First-principles data

NaSbO2 (C2/c) by the study of doping limits (r²SCAN, against HSE06's band edges) -> Fermi-level limit for hole doping, measured upward from the top of the valence band 0.85 eV, n-type Fermi-level limit below E$_C$ 0.17 eV
U$_2$RhGa$_3$ (P6$_3$/mmc, hexagonal) by r²SCAN -> formation energy per atom -0.50 eV per atom
TlV4O10 (C2/m), neutral O vacancy, O-rich by r²SCAN -> formation enthalpy 2.32 eV
(0001)-oriented ilmenite cadmium titanium oxide surface (R-3, rhombohedral) by r²SCAN -> surface energy 0.85 J/m2
Hf$_4$TiN$_4$ (I4/m, tetragonal) by r²SCAN -> elongation of the equilibrium crystal habit 1, degree of flatness of the equilibrium particle shape 1.06, Wulff area fraction of the main facet family 62 %, Wulff-averaged surface energy 1.753 J/m2, formation energy E$_f$ of 5 nm NPs -1.540 eV per atom
(10-11)-oriented Mg$_{12}$Cd$_4$Te$_{15}$S surface (R3m, rhombohedral) by r²SCAN -> surface energy 0.35 J/m2
MgZr$_5$N$_6$ (C2/m, monoclinic), neutral V$_\text{N}$ by r²SCAN -> vacancy-induced change in total magnetic moment 0.00 μB
HfBr$_2$F$_2$ (P4/mmm, tetragonal) by HSE06+D3 -> net magnetic moment μ 0.00 μ_B/atom
BaIn$_2$ (Imma, orthorhombic) by r²SCAN+rVV10 -> volume per atom 31.9 Å3/atom
PrPdAu (C2/m) by r²SCAN -> formation energy per atom -0.83 eV per atom
CaZn$_2$F$_6$ (P-31m, trigonal) by r²SCAN+rVV10 -> elongation of the equilibrium crystal habit 1, degree of flatness of the equilibrium particle shape 1.079, Wulff-averaged surface energy 0.70 J/m2, formation energy E$_f$ of 5 nm NPs -3.086 eV per atom, sphericity Ψ of the equilibrium particle shape 0.93
C11b Hf$_2$Cu by r²SCAN+rVV10 -> volume per atom 18.3 Å3/atom; vs experiment: volume = 18.64 Å³/atom (diffraction)
Ba3SnO4 (P21/c) by r²SCAN -> shear modulus 24 GPa, modulus of elasticity in tension 62 GPa
ThCuAl$_2$ (Cmcm, orthorhombic) by r²SCAN -> net magnetic moment μ 0.00 μ_B/atom
Nb3GaSi (Cmmm), (110) surface by r²SCAN -> surface energy 2.40 J/m2
Tl$_3$InS$_2$ (C2/m, monoclinic) by r²SCAN+rVV10 -> calculated E$_g$ 0.00 eV
Cs12Pb11SiBr24Cl12 (P1) by r²SCAN -> bulk modulus 17 GPa
Ba$_7$YbO$_2$(O$_2$)$_7$ (Cm, monoclinic) by PBE0 (remark: the magnetic order is undecided) -> net magnetic moment μ 0.08 μ_B/atom
La$_2$MgVO$_6$ (R-3, rhombohedral) by r²SCAN -> volumetric mass density 6.28 g/cm^3, energy relative to competing phases -17 meV atom⁻¹, atomisation energy per atom 6.47 eV per atom
sulvanite-type copper tantalum selenide by HSE06 -> calculated E$_g$ 2.47 eV; vs experiment: band gap = 2.35 eV
NaBC (P63/mmc) by r²SCAN+rVV10 -> bulk modulus 146 GPa
Ge$_4$SeS$_3$ (P-1, triclinic), Ag$_\text{Ge}$ by a hydrogen-like model (on r²SCAN+rVV10's band mass) (remark: a hydrogen-like estimate) -> E$_A$ − E$_V$ 0.04 eV
Li3NiSb4O12 (P1) by r²SCAN -> bulk modulus 149 GPa
Ba$_2$Y$_2$Zn$_8$O$_{13}$ (Cm, monoclinic) by a fit to the RPA's screening (on r²SCAN's bands) -> range-separation parameter μ 1.37 Å⁻¹